HSE06 predicts that the neutral Niᵢ defect in NiSe₂V₂O₁₀ (P-1) (simulation box of 30 atoms) has a calculated maximum bandgap in the neighbourhood of the Fermi energy of 2.545 eV, a calculated energy separation between the highest filled and lowest empty states of 2.545 eV, a total magnetic moment per cell of 6 Bohr magnetons and a largest atomic spin magnetic moment of 1.759 Bohr magnetons. Experimentally, ZnO (P63mc) has a band gap of 3.3 eV (298 K). DD-r2SCANH predicts that wurtzite zinc(II) oxide (P6₃mc) has a calculated maximum bandgap in the neighbourhood of the Fermi energy of 3.292 eV and a calculated energy separation between the highest filled and lowest empty states of 3.292 eV. DD-PBE0 predicts that the Mg_Cu defect in Cu₃NbS₃Se (R3m) (site fraction 1/12) has a calculated maximum bandgap in the neighbourhood of the Fermi energy of 1.675 eV, a calculated energy separation between the highest filled and lowest empty states of 0.427 eV, a total magnetic moment per cell of 1 Bohr magnetons and a largest atomic spin magnetic moment of 0.425 Bohr magnetons. HSE06+D3(BJ) predicts that the P_Se defect (site 7 of 8) in HfZrSn₂Se₈ (P3m1) (site fraction 1/32) has a calculated maximum bandgap in the neighbourhood of the Fermi energy of 0.854 eV and a calculated energy separation between the highest filled and lowest empty states of 0.000 eV. M06-SX predicts that a neutral O vacancy in CoPbO6At (P312) (27-atom cell) (remark: doubtful) has a calculated maximum bandgap in the neighbourhood of the Fermi energy of 1.311 eV. In experiments on undoped CsAgPSe3 (P21/c), the band gap is 2.55 eV (powder, 295 K, diffuse reflectance). HSE06 predicts that the neutral V_Se defect (site 2 of 3) in CsAgPSe₃ (P2₁/c) (simulation box of 24 atoms) has a calculated maximum bandgap in the neighbourhood of the Fermi energy of 2.614 eV and a calculated energy separation between the highest filled and lowest empty states of 2.614 eV. evGW0@r2SCAN gives the Hg_Cd defect in CdZn₃Te₄ (P1) (site fraction 1/4) a calculated maximum bandgap in the neighbourhood of the Fermi energy of 1.958 eV and a calculated energy separation between the highest filled and lowest empty states of 1.958 eV. DD-r2SCANH predicts that KB2TaO6 (Pmn21) has a calculated maximum bandgap in the neighbourhood of the Fermi energy of 7.106 eV and a calculated energy separation between the highest filled and lowest empty states of 7.106 eV. HSE06 gives the neutral V_K defect (8-fold site) in K₃CrO₈ (I-42m) (simulation box of 24 atoms) a calculated maximum bandgap in the neighbourhood of the Fermi energy of 2.776 eV, a calculated energy separation between the highest filled and lowest empty states of 0.055 eV, a total magnetic moment per cell of 1 Bohr magnetons and a largest atomic spin magnetic moment of 1.508 Bohr magnetons. r²SCAN predicts that the N_O defect (next to 2 Cd, 1 Mg and 1 Zn) in MgCdZn₂O₄ (Pm) (x_N = 12.5%) has a calculated maximum bandgap in the neighbourhood of the Fermi energy of 0.501 eV and a calculated energy separation between the highest filled and lowest empty states of 0.501 eV. PBE0 gives the neutral V_Cd defect (site 1 of 5) in Cd₅ZnS₃Se₃ (P3m1) (simulation box of 36 atoms) (remark: doubtful: a hybrid seldom loses a moment, so this one has probably kept a false state from its start) a calculated maximum bandgap in the neighbourhood of the Fermi energy of 1.547 eV, a calculated energy separation between the highest filled and lowest empty states of 0.000 eV, a total magnetic moment per cell of 0.000 Bohr magnetons and a largest atomic spin magnetic moment of 0.082 Bohr magnetons. HSE06 predicts that Mg₅Ni₃O₈ (R-3m) has a calculated maximum bandgap in the neighbourhood of the Fermi energy of 4.924 eV, a calculated energy separation between the highest filled and lowest empty states of 4.924 eV and a largest atomic spin magnetic moment of 1.698 Bohr magnetons. HISS predicts that orthorhombic lanthanum indate (Pnma) has a calculated maximum bandgap in the neighbourhood of the Fermi energy of 5.351 eV and a calculated energy separation between the highest filled and lowest empty states of 5.351 eV. HSE06 gives the Mg_Na defect in NaLiZnO₂ (P3m1) (site fraction 1/9) a calculated maximum bandgap in the neighbourhood of the Fermi energy of 3.133 eV and a calculated energy separation between the highest filled and lowest empty states of 0.000 eV. MS2 predicts that beta-MoSi2 (P6222) has a calculated maximum bandgap in the neighbourhood of the Fermi energy of 0.230 eV and a calculated energy separation between the highest filled and lowest empty states of 0.230 eV. HISS+SOC gives the H_F defect in BaSrAg₂Te₂F₂ (P4mm) (site fraction 1/8) a calculated maximum bandgap in the neighbourhood of the Fermi energy of 2.516 eV and a calculated energy separation between the highest filled and lowest empty states of 2.516 eV.